r²SCAN run on Lu8 Mo1 O32 Y7 [Cm] finished: average volume per atom = 12.4 Å³/atom
GGA-PBEsol run on DyRh3B [Pm-3m] finished: average volume per atom = 14.2 Å³/atom [experimental value: volume = 14.48 Å³/atom (diffraction)]
r²SCAN run on intermetallic ScFe₄₈Sn₁₅ [Fmm2] finished: average volume per atom = 14.2 Å³/atom
r²SCAN+rVV10 run on Ca1 Ge1 Se2 [Pnma] finished: average volume per atom = 26.6 Å³/atom
r²SCAN run on B4 La2 O9 [P1̄] finished: average volume per atom = 10.3 Å³/atom
r²SCAN run on La₃Re₂O₉ (lanthanum rhenium oxide) [P1̄] finished: average volume per atom = 13.9 Å³/atom [experimental value: volume = 13.81 Å³/atom (diffraction)]
r²SCAN run on ordered Hf₀.₅Ti₂.₅C₂ [C2/m] finished: average volume per atom = 12.7 Å³/atom
r²SCAN+rVV10 run on K2TaNiSe4 [C2/c] finished: average volume per atom = 28.2 Å³/atom